DFT (PBE) predicts that Ga2 Pt1 in P4/mmm has a volume of 17.6 Å³/atom. Experimentally, Ga2 Pt1 (Fm-3m) has a volume of 17.21 Å³/atom (diffraction). MACE-MPA-0+D3(BJ) (machine-learned potential) gives gallium vanadate (GaVO$_4$) in Cmmm a volume of 10.1 Å³/atom. PBEsol+D3(BJ) predicts that zinc-blende ZnS in F$\bar{4}$3m ((110) in-plane biaxial strain of +0.75%) has a volume of 19.2 Å³/atom. As measured, unstrained ZnS (F-43m) has a volume of 19.84 Å³/atom (diffraction). SevenNet-0+D3(BJ) (machine-learned potential) gives S1 Se1 W1 in P3m1 a volume of 18.7 Å³/atom. GFN1-xTB (tight binding) gives 3C-gallium phosphide a volume of 22.5 Å³/atom. When GaP (F-43m) is measured, the volume is 20.24 Å³/atom (diffraction). DFT (PBEsol) gives cubic perovskite strontium titanate (uniaxial strain ε = -0.5% along [001]) a volume of 11.8 Å³/atom. Measurements on unstrained SrTiO3 (Pm-3m) find a volume of 11.85 Å³/atom (diffraction). PET-OMAD-S (machine-learned potential) gives Ge1 O4 Ti1 in P$\bar{3}$m1 (pressure: 2 GPa) a volume of 22.0 Å³/atom. DFT (PBEsol) gives Ge4 S3 Se1 in Cmmm a volume of 19.6 Å³/atom. AM05 gives barium iron niobate (Ba$_2$FeNbO$_6$) in P4/mmm (remark: not the ground state) a volume of 13.2 Å³/atom. GFN1-xTB (tight binding) gives InGaN2 in P3m1 (P3m1 order with 50% unlike pairs) a volume of 15.0 Å³/atom. PET-OMat-S (machine-learned potential) predicts that Co1 Mn1 Mo1 Sc1 in P4mm has a volume of 14.4 Å³/atom. rigid-ion Morse (force field) gives O8 Si2 Sn1 Ti1 in P3 (pressure: 4.5 GPa) a volume of 18.2 Å³/atom. SevenNet-0+D3(BJ) (machine-learned potential) predicts that Ga1 In1 S1 Se1 in P$\bar{6}$m2 (uniaxial strain ε = -1% along [0001]) has a volume of 25.6 Å³/atom. r2SCAN meta-GGA gives β′-molybdenum trioxide ((001) in-plane biaxial strain of -1%) a volume of 13.2 Å³/atom. In experiments on unstrained MoO3 (P21/c), the volume is 13.34 Å³/atom (diffraction). DFT (PBE) gives InCu3O2 in P2 (+1.2% uniaxial strain along [100]) a volume of 16.2 Å³/atom. r2SCAN meta-GGA predicts that Ag2 Au1 Cu2 In7 in P2 ((001) in-plane biaxial strain of -2%) has a volume of 20.3 Å³/atom.